With PET-MAD-S 1.6 (machine-learned potential), we obtain for HfZr4V2N7 [Cm, monoclinic] (under biaxial strain of +2% in the (001) plane) an energy relative to the unstrained cell of 12.07 meV/atom and a mean in-plane stress, positive in tension of 8.361 GPa.
With GFN1-xTB (tight binding), we obtain for Pb3Se2Te [P-3m1, trigonal] (under biaxial strain of +1.5% in the (0001) plane) a lowest optical phonon at the zone centre (negative if imaginary) of -65.56 cm⁻¹.
With PBE+D3(BJ), we obtain for W4S5Se3 [P3m1, trigonal] (under biaxial strain of -2% in the (0001) plane) a volume of 17.7 Å³/atom.
Calculations on YScN2 [P3m1, trigonal] (under biaxial strain of +1% in the (0001) plane) with PET-MAD-S 1.6 (machine-learned potential) yield an energy relative to the unstrained cell of 3.036 meV/atom and a mean in-plane stress, positive in tension of 3.686 GPa.
With PBE+D3(BJ), we obtain for HfCl4 (hafnium(IV) chloride) [P2/c, monoclinic] a calculated band gap of 3.96 eV.
With r²SCAN, we obtain for InAlO3 [R3c, rhombohedral] (remark: without LO-TO splitting) a top optical phonon of 698 cm-1.
With GGA-PBEsol, we obtain for AuCuSn2 [P-3m1, trigonal] ((0001) in-plane biaxial strain of +3%, no out-of-plane cell relaxation) a density of states within about 0.4 eV of the Fermi level of 0.356 states/eV per atom, an energy relative to the unstrained cell of 20.78 meV/atom and a mean in-plane stress, positive in tension of 5.256 GPa.
In experiments on Na6S2O8FCl (Fm-3m), a = 10.1 Å (sulfohalite, powder X-ray diffraction) and the density is 2.5 g/cm³ (sulphohalite). Calculations on sulfohalite (Na6S2O8FCl) with GGA-PBEsol yield a lattice constant a of 10.08 Å, a density of 2.497 g/cm³ and a mean distance to the nearest neighbour of 1.858 Å.
With GGA-PBEsol, we obtain for an isolated sheet of Hf2ZrS3Se3 (+1% uniaxial strain along the shortest lattice vector) an electron affinity of 5.15 eV.
With GGA-PBE, we obtain for TaNb5N6 [P-6m2, hexagonal] (under biaxial strain of +1.2% in the (0001) plane) a volume of 10.9 Å³/atom.
With SevenNet-0 (machine-learned potential), we obtain for ScAlO3 (scandium orthoaluminate) [C2/m, monoclinic] an energy of formation of -3.22 eV/atom.
Calculations on Mg2CdSn5Se8 [Pm, monoclinic] (under biaxial strain of +0.8% in the (001) plane) with rev-vdW-DF2 yield an energy relative to the unstrained cell of 0.429 meV/atom and a mean in-plane stress, positive in tension of 0.350 GPa.
With TASK, we obtain for cubic GeTiO3 (remark: doubtful) a hole mass (harmonic mean over directions) of 1.621 m_e.
Calculations on ZrSnS4 [P2/m, monoclinic] (+1% uniaxial strain parallel to [001]) with DFT-LDA yield a volume of 21.3 Å³/atom.
With GGA-PBEsol, we obtain for Y4ZnAs4O [P-43m, cubic] (same cell size and shape as Y4ZnP4O) a mean distance to the nearest neighbour of 2.284 Å and a mean distance from the As site to its first shell of neighbours of 2.348 Å.
With MACE-MPA-0 (machine-learned potential), we obtain for IrCu2Al3 [Fmm2, orthorhombic] (remark: without LO-TO splitting) a top optical phonon of 379 cm-1.
Calculations on Zn5S2SeTe2 [C2221, orthorhombic] with HSE06@PBE yield a calculated band gap of 1.80 eV.
With GGA-PBEsol, we obtain for Sc2InGaO6 [R3] (+2.4% uniaxial strain along [11-20]) a calculated smallest direct gap of 3.203 eV.
With PET-MAD-S 1.6 (machine-learned potential), we obtain for Ge2Si [I-4m2, tetragonal] (under biaxial strain of -2% in the (110) plane) a lowest optical phonon at the zone centre (negative if imaginary) of 84.69 cm⁻¹.
Calculations on Ge3Si3N8 [C2] (+1.2% uniaxial strain along [001]) with GGA-PBE (remark: doubtful) yield a hole mass (harmonic mean over directions) of 1.391 m_e.
Calculations on GeSiN2O [Cm, monoclinic] (under biaxial strain of -1.6% in the (100) plane) with GGA-PBE yield an energy relative to the unstrained cell of 5.880 meV/atom and a mean in-plane stress, positive in tension of -4.215 GPa.
With PET-OMat-S (machine-learned potential), we obtain for RuCoNiAl [F-43m] a bulk modulus of 188 GPa.
Experiment gives CuF2 (P21/c) an ordered moment of 0.75 μB (for Cu, at 1.9 K, by neutron diffraction, on a powder). With r²SCAN+rVV10, we obtain for CuF2 (copper difluoride) [Pbca, orthorhombic] (uniaxial strain ∥ [100]: +1%, transverse dimensions constant) a largest spin moment on one atom of 0.743 μB, an energy relative to the unstrained cell of 0.452 meV/atom and a uniaxial stress, positive in tension of 1.342 GPa.
Calculations on In4Se3S [P3m1, trigonal] with PET-OMAD-S+D3(BJ) (machine-learned potential) yield a shear modulus (Hill average) of 18.49 GPa, a Young's modulus (Hill average) of 47.61 GPa, an elastic constant C11 of 72.28 GPa, an elastic constant C12 of 29.63 GPa, an elastic constant C13 of 20.40 GPa and an elastic constant C33 of 55.55 GPa.
As measured, unstrained ZnSe (zinc blende, F-43m) has a highest zone-centre phonon of 205 cm⁻¹ (powder, 300 K, Raman scattering). With GGA-PBEsol, we obtain for wurtzite zinc monoselenide [P63mc, hexagonal] ((0001) in-plane biaxial strain of +3%, no out-of-plane cell relaxation) (remark: without LO-TO splitting) a top optical phonon of 200 cm-1.
With SCAN, we obtain for GeSi3O8 [C2/m, monoclinic] a hole mass (harmonic mean over directions) of 1.264 m_e.
With GGA-PBEsol, we obtain for Mn2ZnS3 [Immm, orthorhombic] (uniaxial strain ∥ [001]: +4.5%, transverse dimensions constant) (remark: not the ground state) a net moment of 1.49 μB/atom.
Experimentally, unstrained C (diamond, Fd-3m) has a density of 3.51 g/cm³ (type IIa). With r²SCAN, we obtain for cubic diamond (carbon) (-1.5% uniaxial strain parallel to [110]) a density of 3.583 g/cm³, a mean distance to the nearest neighbour of 1.528 Å, a shortest distance from C to its first shell of neighbours of 1.528 Å, a longest distance from C to its first shell of neighbours of 1.542 Å and a mean transverse strain of 0.090 %.
With GFN1-xTB (tight binding), we obtain for zinc gallium oxide spinel a volume of 11.7 Å³/atom.
With r²SCAN, we obtain for an isolated sheet of MoReTe4 a density of states within about 0.2 eV of the Fermi level of 0.338 states/eV per atom.
Calculations on TaCrP2 [P3m1] with MACE-MPA-0 (machine-learned potential) (remark: without LO-TO splitting) yield a top optical phonon of 322 cm-1.
With GGA-PBEsol, we obtain for CoAl (cobalt monoaluminide) [Pmm2, orthorhombic] a net moment of 0.40 μB/atom.